Crystal & Space group & System & Theory & Remark & net magnetization [μ_B/atom] & experiment \\
\hline
HfCoNiIn & F-43m & (110) surface, 8.7 Å film & AM05 & - & 0.00 & - \\
RbK2TiCl6 & R-3 & - & HISS & - & 0.10 & - \\
FeCo4Ni & P3m1 & (11-20) surface, 4.9 Å film & GGA-PBEsol & - & 1.76 & - \\
Ni2AuZn & - & slab model of the (100) surface, roughly 8 angstroms thick, using the ordered phase's crystallographic axes, outermost gold atoms replaced by platinum & GGA-PBEsol & doubtful & 0.10 & - \\
Co2Si3 & P-3m1 & (0001) face, film thickness 18.5 Å & HLE17 & - & 0.08 & - \\
Co4Pt5Zn & P4/mmm & (110) face, film thickness 7.6 Å & HSE & doubtful: the cells may be in different spin or electronic states, so their differences needn't come from the stated change & 1.09 & - \\
Fe2Co2PtNi & P-3m1 & (10-10) face, film thickness 14.0 Å & r2SCAN+rVV10 & - & 1.85 & - \\
MnGe4Se5 & I4 & (100) face, film thickness 8.7 Å & HSE & - & 0.50 & - \\
HfFeNiSi2 & I-4m2 & (100) face, film thickness 7.4 Å & HISS & - & 0.55 & - \\
Cr3MoFe2 & Amm2 & - & GGA-PBEsol & - & 0.65 & - \\
Mn2CoO6 & C2/m & 2D form, thickness of 2 layers & r2SCAN+D3(BJ) & not the ground state & 0.78 & - \\
Mn3Pt2Ni5 & Pmmm & (110) face, film thickness 6.3 Å & r²SCAN & - & 1.71 & - \\
PdNi4 & - & slab model of the (100) surface, film thickness ~7 Å, {211}-oriented with respect to the parent cubic axes, Pt in place of the outermost Ni & WC & - & 0.53 & - \\
CoNiCu2 & R3m & (11-20) face, film thickness 5.0 Å & LDA & - & 0.58 & - \\
La2MnReIn10 & I4/mmm & - & rMS-RPBEl & - & 0.23 & - \\
wolframite-type FeMoO4 & P2/c & (110) face, film thickness 3.6 Å & GGA-PBEsol & - & 0.67 & - \\
MnSn4Te5 & I4 & (110) surface, 6.9 Å film & HSE12s & not the ground state & 0.50 & - \\
IrCo & - & (010) film, about 8 Å thick ({0001} on the underlying hexagonal axes), with Ru for the outermost Co & r²SCAN & doubtful & 0.56 & - \\
PrAgSb2 & P4/nmm & - & r²SCAN & - & 0.51 & - \\
Mn3Sn & P6_3/mmc & (10-10) face, film thickness 13.9 Å & GGA-PBEsol & doubtful & 0.95 & - \\
monoclinic wolframite-type CuWO4 & P2/c & (001) surface, 10.0 Å film & GGA-PBEsol & not the ground state & 0.16 & - \\
L12 DyAl3 & - & (111) face, film thickness 7.3 Å & r²SCAN & - & 1.31 & - \\
Cu2FeAlO4 & P-3m1 & (11-20) face, film thickness 5.6 Å & r²SCAN & - & 0.62 & - \\
SrCuMnSe3 & P2_1/m & (010) face, film thickness 3.9 Å & GGA-PBEsol & - & 0.67 & - \\
FeCoPt5Ni3 & Cm & - & r²SCAN & - & 0.99 & - \\
EuFe2P2 & I4/mmm & - & HSEsol & - & 1.37 & saturation moment per atom 1.34 μB (ThCr2Si2-type, powder, 2 K, magnetization vs field) \\
La4N2O & - & slab model of the (11-20) surface, roughly 9 angstroms thick, using the ordered phase's crystallographic axes, outermost lanthanum atoms replaced by gadolinium & r²SCAN & doubtful: the cell isn't fully relaxed & 1.64 & - \\
Ni5Si & - & slab model of the (010) surface, about 11 Å thick, with platinum in place of the outermost nickel & GGA-PBEsol & - & 0.11 & - \\
CrTi2Te4 & C2/m & (110) surface, 3.6 Å film & GGA-PBEsol & - & 0.86 & - \\
MnCdAl4O8 & F-43m & - & LDA+U & - & 0.36 & - \\
MnCrFe4Pt2Pd4 & P-1 & - & GGA-PBEsol & - & 1.63 & - \\
ZrMoO4 & I41/amd & - & HSE & - & 0.33 & - \\